Simulation summary

Crystal; Space group; System; Theory; Remark; Result; lab value
monoclinic Gd2SiO5; -; -; time-dependent r2SCAN; -; main peak position of the TDDFT energy-loss function 35.3 eV; -
trigonal Mn2Co3Al; No. 164; double counting: fixed, bands: r2scan, kelvin: 600, wavelength: 5000; r2SCAN+DMFT at 600 K with a fixed double counting; -; "E_g from paramagnetic DMFT optics 0.0 eV; DMFT reflectance at 5000 nm 79 %; DMFT absorption coefficient at 5000 nm 21.7 per μm; ∫σ_DMFT(ω)dω/∫σ_band(ω)dω for ħω below 0.5 eV 41 %; solar-weighted absorptance of a smooth, flat surface from dynamical mean-field theory 35.9 %; T_vis of a 10 nm metal film from DMFT 18 %"; -
tetragonal AuInSe2; No. 121; -; hybrid DFT (HSE06); -; phonon thermal conductivity in the direction of highest conductivity at 300 K from HSE06 Boltzmann transport calculations 3.49 W/(m K); -
SrMnTeO6; P312; -; r2SCAN+U; -; "G-modulus 54 GPa; Young's modulus 138 GPa"; -
AgRu2V3O12; P-1; gap: own, wavelength: 248, period: 100, width: 30, height: 150; r2SCAN+U, with independent particles; -; "film n at 248 nm 2.06; k_film(248 nm) 1.19"; -
trigonal GeSiTe3; No. 162; -; rev-vdW-DF2; -; volume per atom 28.9 A^3/atom; -
Li3LaBi2; P-3m1; -; hybrid DFT (HSE06); without spin-orbit coupling; calculated energy gap 0.30 eV; -
o-Zr3N4; -; -; HSE06, on the structure from r2SCAN+rVV10; -; ion-clamped dielectric constant from the HSE06 hybrid functional 8.73; -
orthorhombic In5Te3 (311); No. 63; -; r2SCAN+rVV10; perhaps lowered by a distortion; surface energy γ 0.35 J/m²; -
K2Ca4Si8O21; P-1; -; DFT (r2SCAN); -; "G-modulus 41 GPa; Young's modulus 104 GPa"; -
cubic Ho2O3; No. 206; -; r2SCAN+rVV10; -; "G-modulus 70 GPa; Young's modulus 183 GPa"; shear modulus = 65.5 GPa (extrapolated to zero porosity, at room temperature, by sonic resonance, on a polycrystal), Young's modulus = 175 GPa (powder, sonic resonance)
orthorhombic Rb2CrO4; No. 62; -; perturbation theory (r2SCAN); -; electronic contribution to the dielectric constant as entered in AMSET 2.7; -